With PBE+D3(BJ), we obtain for Cu3Bi (space group Fm-3m) an electronic density of states near the Fermi level (within about 0.2 eV) of 0.351 states/eV per atom and a mean magnitude of the group velocity on the Fermi surface of 7.963 10⁵ m/s. Calculations on alpha-cristobalite GeO2 (space group P41212) with PBE yield a lowest zone-centre optic mode frequency (negative when imaginary) of 64.81 cm-1. Calculations on CdHgTe2 (space group P-4m2) with SevenNet-0+D3(BJ) (machine-learned potential) yield an atomic volume of 35.0 Å^3/atom. Calculations on MoP (space group P-6m2) (-2% biaxial strain in the (10-10) plane) with PBE yield an atomic volume of 14.2 Å^3/atom. As measured, unstrained MoP (P-6m2) has a volume of 14.35 Å³/atom (diffraction). Calculations on Cd4HgSe2Te3 (space group Imm2) (+0.5% biaxial strain in the (100) plane) with PBEsol (remark: doubtful: the gap is so narrow that the bands may be crossed or inverted) yield a calculated minimum direct band gap of 0.053 eV. Calculations on trigonal Cd4Hg2SSe5 (space group P3m1, No. 156) (-1% uniaxial strain parallel to [0001]) with mBJ yield a calculated E_gap of 0.99 eV. Calculations on tetragonal Pb5C2Ge3 (space group I-4m2, No. 119) with r2SCAN (remark: doubtful: it includes the strain energy of another functional's geometry) yield a ΔEf of 0.80 eV atom⁻¹. Calculations on Ga7PAs6 (space group R3) with GFN1-xTB (tight binding) yield an arithmetic mean of the Voigt and Reuss shear moduli of 29.09 GPa, an aggregate Young's modulus Y (VRH) of 74.66 GPa, a C11 of 100.6 GPa, a C12 of 38.64 GPa, a C13 of 33.42 GPa and a C33 of 105.0 GPa. With PBE, we obtain for orthorhombic WVO4 (space group Cmmm, No. 65) (+1.2% uniaxial strain parallel to [100]) an electronic density of states near the Fermi level (within about 0.2 eV) of 0.438 states/eV per atom, an electron spin polarization in an energy window around EF of 55.03 %, a largest atomic spin magnetic moment of 1.668 μ_B, a strain energy of 2.295 meV per atom and a uniaxial stress (tension positive) of 5.960 GPa. With mBJ, we obtain for Ge5SiN8 (space group R-3m) (-2% biaxial strain in the (10-10) plane) a calculated E_gap of 3.58 eV. With PBE, we obtain for tetragonal Ir2Pd (space group I4/mmm, No. 139) (-1% uniaxial strain parallel to [001]) an electronic density of states near the Fermi level (within about 0.2 eV) of 1.312 states/eV per atom, a strain energy of 0.999 meV per atom and a uniaxial stress (tension positive) of -2.491 GPa. Calculations on TiTaCo8Cu2 (space group R3m) (-2% uniaxial strain along [0001]) with PBEsol yield an electronic density of states near the Fermi level (within about 0.4 eV) of 1.243 states/eV per atom, an electron spin polarization in an energy window around EF of -47.04 %, a largest atomic spin magnetic moment of 1.040 μ_B, a strain energy of 4.018 meV per atom and a uniaxial stress (tension positive) of -5.616 GPa. Calculations on rock-salt RbBr (space group Fm-3m) (+1% biaxial strain in the (001) plane) with GW (G0W0@PBE) yield a calculated E_gap of 6.71 eV. Measurements on unstrained RbBr (Fm-3m) find a band gap of 7.7 eV (single crystal). Calculations on Zr2SiGeTe8 (space group Pmmm) with r2SCAN yield an atomic volume of 31.8 Å^3/atom. Calculations on rhombohedral Mg2TiSiO6 (space group R3, No. 146) with rigid-ion Morse (force field) (remark: without LO-TO splitting) yield a highest Γ-point phonon frequency of 857 cm-1. Calculations on Pb2ZrHfO6 (space group Pmm2) (+0.8% uniaxial strain along [001]) with CHGNet 0.3.0 (machine-learned potential) yield a strain energy of 0.214 meV per atom and a uniaxial stress (tension positive) of 0.571 GPa. Calculations on tetragonal BaSrTiSnO6 (space group I-4, No. 82) with PBE (remark: doubtful: it includes the strain energy of another functional's geometry) yield a ΔEf of -2.57 eV atom⁻¹. Calculations on rhombohedral InGa4AlP6 (space group R3, No. 146) with LDA (remark: doubtful: it includes the strain energy of another functional's geometry) yield a ΔEf of -0.39 eV atom⁻¹. Calculations on monoclinic CaGe2SiS5 (space group Cm, No. 8) with PBE yield a density of 3.172 g/cm3, an average nearest-neighbor distance of 2.387 Å, an a-axis lattice constant of 11.96 Å, a lattice parameter b of 5.386 Å, a unit-cell edge length c of 8.488 Å and a lattice parameter β (conventional cell) of 134.3 deg. With GW (G0W0@PBE), we obtain for tetragonal ordered GaP0.5As0.5 (space group P-4m2, No. 115) ((100) biaxial strain, ε = +0.5%) a calculated minimum direct band gap of 1.814 eV. Measurements on GaP0.5As0.5 (alloy, F-43m) find a smallest direct gap of 2.04 eV (polycrystal, 1e+17 carriers per cm³, 300 K, electroreflectance). Calculations on trigonal Ga3NPAs (space group P3m1, No. 156) with PET-MAD-S 1.6 (machine-learned potential) (remark: without LO-TO splitting) yield a highest Γ-point phonon frequency of 588 cm-1. With revPBE, we obtain for hexagonal MoSiC2 (space group P6_3mc, No. 186) (at 6 GPa) a calculated E_gap of 0.00 eV. Calculations on orthorhombic AgPAsI (space group Pmm2, No. 25) with r2SCAN+rVV10 (remark: doubtful: it includes the strain energy of another functional's geometry) yield a ΔEf of 0.26 eV atom⁻¹. With r2SCAN+D3(BJ), we obtain for tetragonal ordered Ga0.5Al0.5As (space group P-4m2, No. 115) ((001) biaxial strain, ε = -3%) an atomic volume of 21.9 Å^3/atom. Calculations on rhombohedral RuIr (space group R-3m, No. 166) with PBE yield a product of resistivity and electron mean free path in the ab plane of 3.861 10⁻¹⁶ Ω m² and a c-axis resistivity scaling figure of merit (ρ0λ) of 4.279 10⁻¹⁶ Ω m². Calculations on ZB indium(III) phosphide ((001) biaxial strain, ε = +3%) with PBEsol yield an atomic volume of 25.9 Å^3/atom. Experimentally, unstrained InP (F-43m) has a volume of 25.27 Å³/atom (diffraction). With PBEsol, we obtain for monoclinic AgBeN (space group P2_1/c, No. 14) a lowest zone-centre optic mode frequency (negative when imaginary) of 49.82 cm-1. Calculations on cotunnite (lead dichloride) ((001) biaxial strain, ε = +4.5%) with r2SCAN yield a strain energy of 14.69 meV per atom and a mean in-plane stress (negative in compression) of 1.901 GPa. With PBEsol, we obtain for monoclinic Ga6AlAs6Sb (space group Cm, No. 8) (ε_biax = +1.6% in the (001) plane, all other strains zero) (remark: doubtful) a strain energy of 5.720 meV per atom. With rSCAN, we obtain for monoclinic ordered In0.4Ga0.6N (space group C2, No. 5) a hole effective mass (harmonic mean over directions) of 0.293 m0. With SevenNet-l3i5 (machine-learned potential), we obtain for rhombohedral ordered Cd0.5Zn0.5Se (space group R3m, No. 160) ((0001) biaxial strain, ε = +1.5%) a strain energy of 3.119 meV per atom and a mean in-plane stress (negative in compression) of 1.236 GPa. With PBEsol, we obtain for trigonal ordered Si0.5Ge0.5 (space group P3m1, No. 156) (+1.5% uniaxial strain parallel to [0001]) a lowest zone-centre optic mode frequency (negative when imaginary) of 45.39 cm-1.